## cubic CSe<sub>2</sub> in Pa-3, No. 205, at 1.5 GPa
rVV10 results
remark: without LO-TO splitting
highest Γ-point phonon frequency: 1239 cm-1

## orthorhombic WAlS<sub>4</sub> in Cmmm, No. 65
PBEsol results
cell volume per atom: 18.6 Å^3/atom

## orthorhombic Ti<sub>3</sub>Ga<sub>4</sub> in Immm, No. 71
SevenNet-l3i5 (machine-learned potential) results
remark: without LO-TO splitting
highest Γ-point phonon frequency: 306 cm-1

## orthorhombic ScInSi<sub>2</sub>O<sub>7</sub> in Imma, No. 74, -2% biaxial strain in the (001) plane
r2SCAN results
cell volume per atom: 9.1 Å^3/atom

## tetragonal FeCo<sub>2</sub>Ni in I-4m2, No. 119, +0.8% biaxial strain in the (001) plane
PBEsol results
net magnetic moment μ: 1.58 μ_B/atom

## hexagonal Na<sub>3</sub>Tl<sub>3</sub>Ga<sub>2</sub>N<sub>6</sub> in P-6, No. 174
SevenNet-l3i5 (machine-learned potential) results
Hill-averaged shear modulus G<sub>H</sub>: 24.00 GPa
Hill-averaged Young's modulus: 63.09 GPa
elastic modulus C<sub>11</sub>: 85.43 GPa
elastic modulus C<sub>12</sub>: 51.45 GPa
elastic modulus C<sub>13</sub>: 26.48 GPa
elastic modulus C<sub>33</sub>: 132.0 GPa

## tetragonal Nb<sub>3</sub>Co<sub>2</sub>Cu in P4/mmm, No. 123
MACE-MPA-0 (machine-learned potential) results
cell volume per atom: 14.6 Å^3/atom

## monoclinic Ta<sub>4</sub>CuAgGa<sub>2</sub> in Pm, No. 6
r2SCAN results
theoretical density: 12.96 g/cc
⟨d<sub>NN</sub>⟩: 2.697 Å
lattice parameter a: 4.369 Å
unit-cell parameter b: 3.490 Å
c-axis length: 8.703 Å
β angle of the conventional unit cell: 92.85 degrees

## cubic MnCo<sub>2</sub>Al in Fm-3m, No. 225, -1.6% biaxial strain in the (110) plane
PBEsol results
net magnetic moment μ: 1.00 μ_B/atom
observed: MnCo2Al (Fm-3m): net moment 1 μB/atom (at 4.2 K, by magnetometry, on a polycrystal)

## hexagonal Al<sub>2</sub>CuAgO<sub>4</sub> in P-6m2, No. 187
HSE12s results
theoretical lowest direct band-gap energy E<sub>dir</sub>: 3.687 eV

## orthorhombic Cd<sub>3</sub>MgS<sub>3</sub>Te in Amm2, No. 38
r2SCAN results
cell volume per atom: 21.8 Å^3/atom

## Ga4BPAs4 in Imm2, +1% biaxial strain in the (100) plane
PBEsol results
cell volume per atom: 20.5 Å^3/atom

## Sc2GeO5 in C2/c, +1% uniaxial strain along [010]
PET-OMat-S (machine-learned potential) results
cell volume per atom: 13.1 Å^3/atom
observed: unstrained Sc2GeO5 (C2/c): volume 12.69 Å³/atom (diffraction)

## orthorhombic MgZnTe<sub>2</sub> in Pmn2<sub>1</sub>, No. 31, +3% uniaxial strain along [100]
HSE06 results
cell volume per atom: 31.6 Å^3/atom

## Al2Ga2N2PAs in Pm
r2SCAN results
theoretical density: 4.360 g/cc
⟨d<sub>NN</sub>⟩: 2.070 Å

## trigonal GeSb<sub>4</sub>Se<sub>7</sub> in P-3m1, No. 164, +1% uniaxial strain along [1-100]
SCAN+rVV10 results
remark: doubtful: the gap is so narrow that the bands may be crossed or inverted
theoretical lowest direct band-gap energy E<sub>dir</sub>: 0.110 eV

## MnIn12 in Im-3
r2SCAN results
theoretical density: 7.311 g/cc
⟨d<sub>NN</sub>⟩: 3.118 Å
lattice parameter a: 8.666 Å
average distance from the In site to its 11 nearest neighbors: 3.237 Å

## orthorhombic KTaO<sub>3</sub> in Pnma, No. 62, at 3 GPa
GLLB-SC results
theoretical band gap E<sub>g</sub>: 4.43 eV
observed: KTaO3 (perovskite, Pm-3m) at ambient pressure: band gap 3.6 eV

## hexagonal SrRh<sub>6</sub>Sn<sub>3</sub>As in P-6m2, No. 187
r2SCAN results
cell volume per atom: 17.8 Å^3/atom

## tetragonal CO<sub>2</sub> in P4<sub>2</sub>/mnm, No. 136, at 2 GPa
rVV10 results
remark: doubtful: two programs disagree under rVV10
harmonic average of the effective mass of holes over crystal directions: 2.358 m₀

## tetragonal Nb<sub>5</sub>Ni<sub>2</sub> in I4/mmm, No. 139
PET-MAD-S 1.6 (machine-learned potential) results
cell volume per atom: 16.0 Å^3/atom

## orthorhombic PdCu in Pmmn, No. 59
PBEsol results
remark: doubtful: the average over energy may be far from the value at the Fermi level itself, and can even change the other way
electronic density of states near the Fermi level (within about 0.2 eV): 0.664 states/eV per atom

## rhombohedral Zn<sub>2</sub>SbTi<sub>3</sub>O<sub>8</sub> in R-3m, No. 166
PBEsol results
E<sub>form</sub>: -2.16 eV atom⁻¹

## tetragonal Rb<sub>2</sub>SnBr<sub>2</sub>I<sub>2</sub> in I4/mmm, No. 139
HSE06 results
theoretical band gap E<sub>g</sub>: 1.62 eV